Measurements on Mn3Si (Fm-3m) find a volume of 11.71 Å³/atom (diffraction). HISS gives trimanganese silicide [Pm-3n] (remark: doubtful) an average volume per atom of 16 A^3/atom.
PET-OMat-S (machine-learned potential) gives TiAgAl2 [Fm-3m] an average volume per atom of 16 A^3/atom.